We ran PBE on manganese (space group Im-3m) (remark: not the ground state) and found that its volume is 11.0 Å³/atom. In the lab, Mn (I-43m) shows a volume of 12.21 Å³/atom (298 K, diffraction).
We ran PBE on copper(I) sulfide (space group F-43m) and found that its volume is 14.9 Å³/atom. When Cu2S (P43212) is measured, the volume is 15.02 Å³/atom (diffraction).
We ran LDA on Cu4Zn4AsP3 (space group P-43m) (-3% biaxial strain in the (001) plane) and found that its volume is 14.2 Å³/atom.
We ran PET-OMat-S (machine-learned potential) on SiGe5Sb8 (space group Pm) and found that its volume is 31.8 Å³/atom.
When In8Se5S3 (space group P3m1) is calculated with PET-OMat-S+D3(BJ) (machine-learned potential), the volume is 28.3 Å³/atom.
When CdIn (space group Pm-3m) is calculated with rev-vdW-DF2, the volume is 25.1 Å³/atom.
When Na4MgMn3F12 (space group Cmmm) is calculated with PBE+U, the volume is 14.3 Å³/atom.
We ran PET-OMat-S (machine-learned potential) on ScZrRu3Ni3 (space group P-4m2) (-0.8% uniaxial strain along [110]) and found that its volume is 14.1 Å³/atom.
We ran r2SCAN+D3(BJ)-ATM on TiSe2O6 (space group P21/c) (biaxially strained by +1.5% in the (100) plane) and found that its volume is 14.2 Å³/atom. Experimentally, unstrained TiSe2O6 (P21/c) has a volume of 13.75 Å³/atom (diffraction).
When Ta2TiSi6 (space group C222) is calculated with PBEsol, the volume is 14.2 Å³/atom.
When zirconium tetrachloride (space group P2/c) is calculated with rev-vdW-DF2, the volume is 27.1 Å³/atom. Experiment gives ZrCl4 (P2/c) a volume of 27.82 Å³/atom (diffraction).
When HfSe2 (space group P63/mmc) is calculated with rVV10, the volume is 25.7 Å³/atom.
We ran PBEsol on ordered Sn0.2Si0.8C (space group P3m1) and found that its volume is 11.4 Å³/atom.
We ran rigid-ion Morse (force field) on Sr2TiSnO6 (space group I4/m) (uniaxial strain ε = +1.6% along [100]) (remark: doubtful: this method may have relaxed the cell to another structure than the given one) and found that its volume is 12.8 Å³/atom.
We ran MACE-MPA-0+D3(BJ) (machine-learned potential) on LaScNb2O8 (space group C2) and found that its volume is 12.6 Å³/atom.
We ran revTPSS on gallium nitride (space group P63/mmc) and found that its volume is 9.7 Å³/atom. Experimentally, GaN (P63mc) has a volume of 11.52 Å³/atom (diffraction).